r2SCAN meta-GGA predicts that LuAuGe (space group P63mc) has a volume of 21.0 Å³/atom.
Measurements on PdCl2 (Pnnm) find a volume of 23.33 Å³/atom (diffraction). GGA-PBE predicts that palladium chloride (PdCl₂) (space group P4/mmm) has a volume of 33.8 Å³/atom.